First-principles data

[MGGAC] WMoRuCo3 [R3m]: density of states within about 0.2 eV of the Fermi level = 0.807 states/eV per atom, spin polarisation near the Fermi level = -19.60 %, largest spin moment on one atom = 1.760 μB
[vdW-DF2] Cu-Li-Al compound Cu₄LiAl [#12], +1% uniaxial strain along [001]: density of states within about 0.2 eV of the Fermi level = 0.305 states/eV per atom, energy relative to the unstrained cell = 0.266 meV/atom, uniaxial stress, positive in tension = 0.591 GPa
[r2SCAN+SOC] LuZrInAl [P4mm]: density of states within about 0.2 eV of the Fermi level = 0.892 states/eV per atom, mean Fermi velocity = 3.199 10⁵ m/s
[GGA-PBEsol] Ge₄SeSTe₂ [#82]: density of states within about 0.2 eV of the Fermi level = 0.378 states/eV per atom
[rMS-RPBEl] Nb-Pb compound Nb₄Pb₃ [#139]: density of states within about 0.2 eV of the Fermi level = 0.660 states/eV per atom
[GGA-PBEsol] Pt₂Co₃Si₄ (platinum cobalt silicide) [#156]: density of states within about 0.2 eV of the Fermi level = 0.606 states/eV per atom
[LDA] La-Li-Al-Sn compound La₂Li₃AlSn₄ [#115], on the lattice of La2Ag3AlSn4: density of states within about 0.2 eV of the Fermi level = 0.139 states/eV per atom
[OFR2] Nb3Au2 [I4/mmm], -3% uniaxial strain along [001]: density of states within about 0.2 eV of the Fermi level = 0.636 states/eV per atom, energy relative to the unstrained cell = 11.23 meV/atom, uniaxial stress, positive in tension = -6.971 GPa
[HSE] CsZrI₃ (cesium zirconium iodide) [#194], on the lattice of CsTiI3: density of states within about 0.2 eV of the Fermi level = 0.360 states/eV per atom
[LDA] Mg-Hf-Pb compound Mg₂HfPb [#123]: density of states within about 0.2 eV of the Fermi level = 0.468 states/eV per atom, mean Fermi velocity = 5.873 10⁵ m/s
[r²SCAN] MnAc₂O₄ (manganese actinium oxide) [#139]: density of states within about 0.2 eV of the Fermi level = 0.095 states/eV per atom, spin polarisation near the Fermi level = 26.91 %, largest spin moment on one atom = 4.298 μB
[GGA-PBEsol] Nb-Co-Al compound Nb₂Co₃Al₃ [#99], +2.25% uniaxial strain along [110], other dimensions held: density of states within about 0.2 eV of the Fermi level = 0.717 states/eV per atom, energy relative to the unstrained cell = 6.228 meV/atom, uniaxial stress, positive in tension = 6.776 GPa
[r²SCAN] Mn-Al compound MnAl [#221], +1.5% uniaxial strain along [111]: density of states within about 0.2 eV of the Fermi level = 0.509 states/eV per atom, mean Fermi velocity = 5.657 10⁵ m/s, spin polarisation near the Fermi level = -37.05 %, largest spin moment on one atom = 3.205 μB [experimental value: unstrained MnAl (τ, P4/mmm): ordered moment = 1.94 μB (for Mn)]
[GGA-PBEsol] NpGa2 [Fd-3m]: density of states within about 0.2 eV of the Fermi level = 1.822 states/eV per atom, spin polarisation near the Fermi level = 69.73 %, largest spin moment on one atom = 3.882 μB [experimental value: NpGa2 (P6/mmm): ordered moment = 2.39 μB (for Np, Mössbauer spectroscopy and magnetization)]
[r²SCAN] Nb-Ti-Cu compound Nb₂Ti₃Cu₄ [#164], on the lattice of Nb2Ti3Mo4: density of states within about 0.2 eV of the Fermi level = 1.406 states/eV per atom, shear modulus (Hill average) = 12.13 GPa, Young's modulus (Hill average) = 34.99 GPa, elastic constant C11 = 128.1 GPa, elastic constant C12 = 95.02 GPa, elastic constant C13 = 77.34 GPa
[OFR2] AsSe₂ [#166]: density of states within about 0.2 eV of the Fermi level = 0.543 states/eV per atom